Calculated properties

Ga2In2FeZnO7N [P3m1, no. 156] by r2SCAN+U => bulk modulus B 184 GPa
yttrium iridium telluride (YIrTe) [F-43m, no. 216] by r2SCAN+rVV10 => magnetic moment per atom 0.00 μ_B/atom
LiK2Sb3O9 [Pnn2, no. 34] by an optimally tuned hybrid (PBE-based, with a spin-orbit correction) => min. direct gap minus Eg (optimally tuned hybrid DFT) 0.00 eV
W-Rh-Zn compound W2RhZn [Pmma, no. 51] by DFT (r2SCAN) => theoretical density 15.05 g/cm^3, E_hull (compound itself excluded from the hull) 60 meV atom⁻¹, atomisation energy per atom 5.89 eV per atom, DOS(EF) 0.44 per eV per atom
RuTl3H6 [R-3m] by DFT (r2SCAN) => calculated band-gap energy 0.00 eV
Nb-Mn-Au-Ga compound Nb4Mn6AuGa [P-3m1, no. 164] by DFT (r2SCAN) => theoretical density 8.73 g/cm^3, E_hull (compound itself excluded from the hull) 85 meV atom⁻¹, atomisation energy per atom 4.40 eV per atom, DOS(EF) 0.86 per eV per atom
TaPtTe3 [P21/c] by r2SCAN+rVV10 => cell volume per atom 25.9 Å³/atom
gallium telluride (Ga2Te) [P-3m1, no. 164], nonmagnetic calculation by r2SCAN+rVV10 => calculated band-gap energy 0.00 eV
Mn2NCl [Pna21, no. 33] by r2SCAN+U+rVV10 => theoretical density 3.73 g/cm^3
lithium palladium sulfide (Li2PdS2) [Immm, no. 71] by DFT (r2SCAN) => theoretical density 3.35 g/cm^3, E_hull (compound itself excluded from the hull) 93 meV atom⁻¹, atomisation energy per atom 3.63 eV per atom
Nb-V-Hg compound NbV5Hg2 [P-4m2, no. 115], (210) face by DFT (r2SCAN) => surface energy σ 2.04 J/m²
Co-Ga compound Co4Ga [I4/m, no. 87] by DFT (r2SCAN) => magnetic moment per atom 1.34 μ_B/atom
scandium zirconium tantalum nitride (Sc2ZrTaN5) [C2/m, no. 12], nonmagnetic calculation by DFT (r2SCAN) => calculated minimum vertical gap between the valence and conduction bands 0.77 eV
IrScSbTe5 [C2/m, no. 12] by r2SCAN+rVV10 => formation energy -0.57 eV per atom
Ti2SiN4 [Fd-3m, no. 227] by DFT (r2SCAN) => theoretical density 4.30 g/cm^3, E_hull (compound itself excluded from the hull) 162 meV atom⁻¹, atomisation energy per atom 6.14 eV per atom
potassium technetium arsenide (KTcAs) [P4/nmm, no. 129] by r2SCAN+rVV10 => bulk modulus B 25 GPa
thallium telluride (Tl2Te) [P63/mmc, no. 194] by r2SCAN+rVV10 => shear modulus of elasticity 7 GPa, E 19 GPa
lanthanum yttrium oxide (La3YO6) [P-3m1, no. 164] by DFT (r2SCAN) => cell volume per atom 15.8 Å³/atom
MnCdGeO4 (001) [P4122, no. 91] by r2SCAN+U+rVV10 => ionisation energy 4.76 eV
beta-SbO2 [C2/c], no spin by r2SCAN+rVV10 => cell volume per atom 12.7 Å³/atom; vs experiment: SbO2 (C2/c): volume 12.66 Å³/atom (diffraction)
magnesium mercury cadmium telluride (Mg2HgCdTe4) [I-4, no. 82], (100) face by r2SCAN+rVV10 => surface energy σ 0.56 J/m²
CsAuI4O12 [P-1] by r2SCANh => cell volume per atom 17.2 Å³/atom; vs experiment: volume 17.04 Å³/atom (293 K, diffraction)
MnRuO7S [P-3, no. 147] by r2SCAN+U+rVV10 => formation energy -1.41 eV per atom
manganese aluminum tin germanide (Mn4AlSnGe) [P4mm, no. 99] by DFT (r2SCAN) => cell volume per atom 16.3 Å³/atom
wurtzite-derived BeCN2 by hybrid DFT (HSE06) => calculated band-gap energy 6.91 eV
strontium rhodium oxide (Sr3RhO5) [P-1, no. 2] by DFT (r2SCAN) (remark: the magnetic order is undecided) => magnetic moment per atom 0.07 μ_B/atom
calcium copper rhenium oxide (CaCu3Re4O12) [Im-3, no. 204] by r2SCAN+U => formation energy -1.59 eV per atom
Mn3Co2Ge5 [P212121] by DFT (r2SCAN) => formation energy -0.02 eV per atom
barium indium oxide (Ba3In4O9) [R32, no. 155] by hybrid DFT (HSE06) => calculated band-gap energy 3.08 eV
Ti-Pd-In compound Ti2Pd2In [P4/mbm, no. 127] by DFT (r2SCAN) => bulk modulus B 146 GPa
Zr-Fe-Co-Al compound ZrFeCo4Al2 [P4/mmm, no. 123] by DFT (r2SCAN) (remark: the magnetic order is undecided) => maximum local magnetic moment 2.97 μB, magnetic polarization J 0.69 T, magnitude of the spin polarization at the Fermi level 100 %, energy change from FM to the most stable non-FM ordering 3 meV per magnetic atom
Sn2SiS4 [P-1, no. 2], nonmagnetic calculation by r2SCAN+rVV10 => cell volume per atom 24.7 Å³/atom